Crystal	Space group	System	experimental value	Theory	Average DOS within approximately ±0.2 eV of the Fermi level [states/eV per atom]	Spin polarization near EF [%]	Highest spin moment of any atom [Bohr magnetons]	E(ε) − E(0) [meV/atom]	Uniaxial stress (tension positive) [GPa]
Mn2AlB2 MAB phase	Cmmm, #65	-2% uniaxial strain along [001]	unstrained Mn2AlB2 (Cmmm): ordered moment = 0.71 μB (for Mn, 1.6 K, neutron powder diffraction)	r2SCAN meta-GGA	0.310	46.17	0.514	5.699	-10.50